DFT results

CuAgGa<sub>2</sub>Br<sub>8</sub> in C2, pressurized to 1.5 GPa
functional: GGA-PBEsol
volume: 27.2 Å³ per atom

RbScTeSe in P1
functional: r2SCAN+D3(BJ)-ATM
volume: 30.4 Å³ per atom

Mg<sub>3</sub>Hf<sub>3</sub>Ir<sub>3</sub>InGa<sub>2</sub> in Imm2
functional: PET-OMAD-S (machine-learned potential)
volume: 16.6 Å³ per atom

ScIn3O4Cl2Br2 in Fmm2
functional: rVV10
volume: 20.6 Å³ per atom

CsCl-type VRu, uniaxially strained by +3% along [111]
functional: PET-OMAD-S (machine-learned potential)
volume: 13.2 Å³ per atom
experimental value: unstrained VRu (Pm-3m): volume = 13.50 Å³/atom (diffraction)

BaAu<sub>2</sub>O<sub>4</sub> in I4<sub>1</sub>/a
functional: HISS+SOC
volume: 15.1 Å³ per atom
experimental value: volume = 15.14 Å³/atom (diffraction)

Ag2ZnPbTe4 in I-42m, at 4 GPa
functional: r²SCAN
volume: 30.5 Å³ per atom

cubic BaSnF6 (barium hexafluorostannate) in Fm-3m, +1.6% (001) biaxial strain
functional: PBEsol+D3
volume: 24.3 Å³ per atom

Ta<sub>2</sub>Au<sub>3</sub> in P4/nmm
functional: GGA-PBEsol
volume: 17.1 Å³ per atom

Cs3RbCl4 in Cmmm
functional: PET-OMat-S (machine-learned potential)
volume: 42.7 Å³ per atom

LaGa<sub>6</sub>Al in P4/mmm
functional: HISS
volume: 20.0 Å³ per atom

tin monoarsenide (SnAs) in C2/m
functional: MACE-MPA-0+D3(BJ) (machine-learned potential)
volume: 27.8 Å³ per atom

Ga<sub>4</sub>NAs<sub>3</sub> in Pmm2
functional: GGA-PBEsol
volume: 19.3 Å³ per atom

Mg<sub>2</sub>SeS in P3m1, superlattice period 2 + 2
functional: PET-OMAD-S (machine-learned potential)
volume: 24.3 Å³ per atom

Hg<sub>3</sub>ZnS<sub>3</sub>Se in Pm
functional: CAM-B3LYP+SOC
volume: 25.2 Å³ per atom

Ta<sub>2</sub>MoGa in P4/mmm
functional: GGA-PBEsol
volume: 16.2 Å³ per atom

MgZnO<sub>2</sub> in I4<sub>1</sub>/amd
functional: rigid-ion Morse (force field)
volume: 9.3 Å³ per atom

wurtzite BeSe in P63mc
functional: PET-OMat-S (machine-learned potential)
volume: 17.4 Å³ per atom

Ba<sub>2</sub>RuZnO<sub>6</sub> in Fm-3m, uniaxially strained by -1% along [111]
functional: GGA-PBEsol
remark: not the ground state
volume: 12.8 Å³ per atom

W<sub>4</sub>S<sub>5</sub>Se<sub>3</sub> in P3m1, pressurized to 1.5 GPa
functional: HSE06+D3(BJ)
volume: 17.2 Å³ per atom

tantalum diphosphide (TaP<sub>2</sub>) in Immm
functional: vdW-DF
volume: 16.9 Å³ per atom

AgAlGeO<sub>4</sub> in I-4
functional: GGA-PBEsol
volume: 14.2 Å³ per atom

InGa<sub>4</sub>Sb<sub>5</sub> in R3m, pressurized to 4.5 GPa
functional: r²SCAN
volume: 27.9 Å³ per atom

AsP<sub>3</sub>O<sub>4</sub>F<sub>4</sub> in P1
functional: HSE06+D3(BJ)
remark: doubtful: it relaxed to a cell whose proportions differ from the given one's by over 8%
volume: 16.1 Å³ per atom